Simulation summary

Nb4AlN5 (C2/m, #12) ((100) in-plane biaxial strain of -2%) was studied in r²SCAN (remark: doubtful), where its strain energy per atom equals 6.480 meV atom⁻¹.

h-boron nitride (P63/mmc, #194) ((0001) in-plane biaxial strain of +3%, no out-of-plane cell relaxation) was studied in r²SCAN, where its calculated E_g (direct) equals 3.886 eV. Experiment gives BN (hexagonal (layered), P63/mmc) a smallest direct gap of 6.42 eV (film, 300 K, photocurrent excitation spectroscopy).

H2HgGeO4 (Pmc21) was studied in r²SCAN, where its effective mass of electrons equals 0.25 mₑ.

Within TPSS, HfZr3O8 (Immm) (remark: doubtful) is found to have an effective mass of electrons of 0.84 mₑ.

A sheet of In2SeS (+1% biaxial strain in its plane) was studied in PBE+D4, where its hole eff. mass (directional harmonic avg.) equals 4.553 mₑ, its strain energy per atom equals 1.450 meV atom⁻¹ and its mean in-plane stress (σ_xx + σ_yy)/2 (negative in compression) equals 0.703 N/m.

GaSbSTe2 (R3m, #160) was studied in PET-OMat-S+D3(BJ) (machine-learned potential), where its V/N equals 26.2 Å^3/atom.

Within GGA-PBEsol, ZrNbSi2 (Pmmm, #47) is found to have an a of 3.706 angstrom, a unit-cell edge length b of 3.808 angstrom, a lattice parameter c of 4.663 angstrom, a ρ of 6.064 g/cm³ and an average nearest-neighbor distance of 2.657 angstrom.

Within PBEsol0, ordered LiTa0.5Nb0.5S3 (R3, #146) is found to have a calculated band-gap energy of 2.08 eV.

Within GGA-PBE, ZnCuSn2O6 (Cm, #8) is found to have an a of 11.49 angstrom, a unit-cell edge length b of 3.266 angstrom, a lattice parameter c of 7.951 angstrom, a ρ of 5.587 g/cm³, an average nearest-neighbor distance of 2.000 angstrom and an angle between the a and c axes of the conventional cell of 112.9 deg.

Within GGA-PBE, VWC2 (Pmm2, #25) is found to have a near-Fermi-level density of states (DOS, window half-width ≈ 0.2 eV) of 0.748 states/eV per atom, an average electron speed at the Fermi level of 2.918 10⁵ m/s, an isotropic shear modulus μ (Hill approximation) of 188.7 GPa, a VRH Young's modulus of 473.6 GPa, a Poisson's ratio from the Hill-averaged bulk and shear moduli of 0.255 and an aggregate compressional wave velocity V_P of 7.293 km s⁻¹.

Within LDA (VWN), 2H-molybdenum ditelluride is found to have a hole eff. mass (directional harmonic avg.) of 1.500 mₑ.

ThGa12 (Fm-3m) was studied in r2SCAN+SOC, where its near-Fermi-level density of states (DOS, window half-width ≈ 0.4 eV) equals 0.345 states/eV per atom.